Computed values

PET-OMat-S (machine-learned potential) gives CsScMnBr6 (space group P312, No. 149) an E_form of -1.62 eV/atom.
PET-MAD-S 1.6 (machine-learned potential) gives Pb5Sn2Se7 (space group Immm, No. 71) an E_form of -0.61 eV/atom.
DFT-r2SCAN gives AgBiTe (space group C2/c, No. 15) an E_form of -0.05 eV/atom.
DFT-PBEsol gives Mn2CoAl2B2 (space group Cmmm, No. 65) an E_form of -0.54 eV/atom.
RPA@r2SCAN gives rocksalt yttrium monocarbide an E_form of -0.18 eV/atom.
DFT-r2SCAN predicts that perovskite-type Mn4C (remark: doubtful) has an E_form of 0.07 eV/atom.
DFT-HSE06 predicts that Y3Sc3AsSe5 (space group Cm) has an E_form of -1.85 eV/atom.
PBEsol+D3 predicts that Ga2Al2P3Sb (space group Cm, No. 8) has an E_form of -0.36 eV/atom.
MS-B86bl gives CrRh4 (space group I4/m, No. 87) (remark: doubtful: it includes the strain energy of another functional's geometry) an E_form of -0.08 eV/atom.
SOGGA11 gives BeHgGe2As4 (space group Ama2) (remark: doubtful: it includes the strain energy of another functional's geometry) an E_form of -0.01 eV/atom.
r2SCAN-L predicts that BeZn6Te7 (space group R3) has an E_form of -0.52 eV/atom.
DFT-r2SCAN gives Ga5AlN4Sb2 (space group P3m1, No. 156) an E_form of -0.39 eV/atom.
DFT-r2SCAN predicts that SrCd2F6 (space group C2/m, No. 12) has an E_form of -3.00 eV/atom.
optPBE-vdW predicts that C6H6Te6 (space group P21/c, No. 14) (remark: doubtful: it includes the strain energy of another functional's geometry) has an E_form of 0.31 eV/atom.
mBEEF gives Sc3Pt2Ag (space group P4/mmm, No. 123) an E_form of -1.05 eV/atom.
DFT-PBEsol predicts that ZrNi5 (space group C2/m, No. 12) has an E_form of -0.26 eV/atom. In experiments on ZrNi5 (F-43m), the formation enthalpy is -209.9 kJ/mol, or -0.3625 eV/atom (powder, calorimetry).
DFT-r2SCAN predicts that B2 iron rhodium has an E_form of -0.24 eV/atom.
optB88-vdW predicts that BaTeF6 (space group C2/m, No. 12) (remark: doubtful: it includes the strain energy of another functional's geometry) has an E_form of -2.78 eV/atom.
DFT-PBEsol gives Ru8Cu (space group I4/mmm, No. 139) an E_form of 0.15 eV/atom.
PET-OMat-S (machine-learned potential) predicts that Mn3Fe2Ni (space group P3m1, No. 156) has an E_form of 0.03 eV/atom.
RPA@r2SCAN predicts that CoRuNi2Si4 (space group P4mm, No. 99) (remark: doubtful: it includes the strain energy of another functional's geometry) has an E_form of -0.35 eV/atom.
PET-OMAD-S (machine-learned potential) predicts that Mo3VTe8 (space group Imm2, No. 44) (remark: doubtful: it includes the strain energy of another functional's geometry) has an E_form of -0.27 eV/atom.
DFT-r2SCAN predicts that DyZnSi (space group P-6m2) has an E_form of -0.68 eV/atom.
HSE06+D3(BJ) gives TaTi4S7Se3 (space group P3m1) (remark: doubtful: it includes the strain energy of another functional's geometry) an E_form of -1.39 eV/atom.
TPSS gives Y3ScIn4 (space group Im-3m) (remark: doubtful: it includes the strain energy of another functional's geometry) an E_form of -0.50 eV/atom.
rev-vdW-DF2 gives Ir2CoNiSi2 (space group P3m1, No. 156) (remark: doubtful: it includes the strain energy of another functional's geometry) an E_form of -0.40 eV/atom.
SevenNet-l3i5 (machine-learned potential) predicts that La2IrIn8 (space group P4/mmm, No. 123) has an E_form of -0.47 eV/atom.
r2SCAN+D3(BJ) gives AsFI2 (space group Cm, No. 8) an E_form of -1.01 eV/atom.
DFT-PBEsol gives Co6RuNi (space group Pmm2, No. 25) an E_form of 0.06 eV/atom.
OFR2 gives CeRu2As2 (space group I4/mmm, No. 139) an E_form of -0.73 eV/atom.
vdW-DF-C09 predicts that LiCaCl3 (space group Cmc21, No. 36) (remark: doubtful: it includes the strain energy of another functional's geometry) has an E_form of -2.57 eV/atom.
SevenNet-l3i5 (machine-learned potential) gives HfZrCo2Pd2Zn2 (space group P-4m2, No. 115) an E_form of -0.47 eV/atom.